Calculated properties

formula; symmetry; system; measured; functional; remark; result
Y2GaSi2; P4/mbm; -; -; PET-OMat-S (machine-learned potential); -; bulk modulus 82 GPa
MgZrIrIn; F-43m; -; -; r²SCAN; -; mean atomic volume 17.9 Å3/atom
Cd₂Ga₂O₅; R3m, no. 160; on the lattice of Cd2In2O5; -; r²SCAN; -; computed minimum direct band gap 0.348 eV
Na₂MoBr₆; R-3, no. 148; -4.5% uniaxial strain along [11-20], other dimensions held; -; LDA; -; "near-Fermi-level density of states (DOS, window half-width ≈ 0.2 eV) 0.591 states/eV per atom; spin polarisation of the electronic states near the Fermi level 100 %; largest atomic spin magnetic moment 1.662 μ_B"
BaSrIn₂Al₂; P4mm, no. 99; -; -; r²SCAN; -; "a 4.744 Å; cell length c 8.034 Å; crystallographic density D_x 4.670 g/cm3; average nearest-neighbor distance 3.086 Å; mean In–neighbor distance (4 nearest neighbors) 2.901 Å"
Y₂Ru₂Zn; Immm, no. 71; +2.4% shear strain between [010] and [100]; -; LDA; -; computed energy gap 0.00 eV
HfZrS₂Te₂; P-3m1, no. 164; +1.5% biaxial strain in the (0001) plane, other dimensions held; -; HSE06; -; computed energy gap 0.00 eV
YNiCdSi2; I-4m2; -; -; MACE-MPA-0 (machine-learned potential); -; formation energy from the elements -0.45 eV atom⁻¹
Gd₃ScO; Pm-3m, no. 221; at 6 GPa; -; GGA-PBEsol; not the ground state; lowest optical phonon frequency at Γ (imaginary shown as negative) 101.2 cm^-1
La₂SSe₂; Immm, no. 71; -; -; MS2; doubtful: it includes the strain energy of another functional's geometry; formation energy from the elements -2.11 eV atom⁻¹
Sc2S; I4/mmm; -; -; GGA-PBEsol; without LO-TO splitting; ω_max(Γ) 303 cm^-1
Ga₃PAsSb; P3m1, no. 156; -; -; r²SCAN; -; formation energy from the elements -0.34 eV atom⁻¹
Mg₂Si₂P₃Sb; C2, no. 5; -; -; SevenNet-l3i5 (machine-learned potential); without LO-TO splitting; ω_max(Γ) 432 cm^-1
BaWSe4; I41/amd; -; -; GGA-PBEsol; without LO-TO splitting; ω_max(Γ) 318 cm^-1
Ta₂NbMn₃Co₃Ga₃; Imm2, no. 44; -; -; MACE-MPA-0 (machine-learned potential); -; formation energy from the elements -0.26 eV atom⁻¹
GaSnO₂; R-3m, no. 166; -; -; SevenNet-0 (machine-learned potential); -; bulk modulus 110 GPa
LiCu₃; Pm-3m, no. 221; +1.2% shear strain between [110] and [001]; -; SevenNet-0 (machine-learned potential); without LO-TO splitting; ω_max(Γ) 443 cm^-1
Ta₄Cr₃; P6/mmm, no. 191; -; -; SevenNet-l3i5 (machine-learned potential); -; lowest optical phonon frequency at Γ (imaginary shown as negative) 76.60 cm^-1
CoPt2Ni; P2/m; +2.4% biaxial strain in the (001) plane, other dimensions held; -; HSE12; -; computed energy gap 0.00 eV
SrPdAuAg; I-4m2, no. 119; -; -; HSE06; -; computed energy gap 0.00 eV
Ca₂MgRu₂; Immm, no. 71; -; -; GGA-PBEsol; -; bulk modulus 76 GPa
In₃Al₂Ga₂SbAs₆; Cm, no. 8; -; -; GGA-PBEsol; -; mean atomic volume 25.7 Å3/atom
PbHg₂S₃; Cc, no. 9; on the lattice of CdHg2S3; -; GGA-PBEsol; "doubtful: a control may not isolate what it is meant to, or may not be quite as described; without LO-TO splitting"; ω_max(Γ) 351 cm^-1
ZrIrP; F-43m, no. 216; -; -; HSE12; -; computed energy gap 1.84 eV
Ni₃Zn₃Ge; R-3m, no. 166; -; -; PET-OMat-S (machine-learned potential); -; lowest optical phonon frequency at Γ (imaginary shown as negative) 78.63 cm^-1
Cu4Si; I4/m; -; -; optB88-vdW; -; computed energy gap 0.00 eV
KInC₂O₆; R-3, no. 148; +1.6% biaxial strain in the (0001) plane; -; r²SCAN; -; strain perpendicular to the (0001) plane -2.394 %
Sc₃AsS₂; C2/m, no. 12; -; -; HSE06; -; mean atomic volume 18.4 Å3/atom
galena (PbS); Fm-3m; -; highest zone-centre phonon = 65 cm⁻¹ (at 300 K); r2SCAN+rVV10; without LO-TO splitting; ω_max(Γ) 62 cm^-1
LaFeSi₃; Fmm2, no. 42; -; -; r2SCAN-L; -; near-Fermi-level density of states (DOS, window half-width ≈ 0.4 eV) 0.495 states/eV per atom
Ta4W2Mo3; P-3m1; -; -; r²SCAN; -; formation energy from the elements -0.15 eV atom⁻¹
Sc₃S₄; I4/mmm, no. 139; -; -; r²SCAN; -; "ρ_ph(300 K) in the ab plane 24.23 μΩ-cm; phonon-limited resistivity along the c axis at 300 K 30.77 μΩ-cm; λ_e-ph 0.258; electron MFP at 300 K 9.195 nm"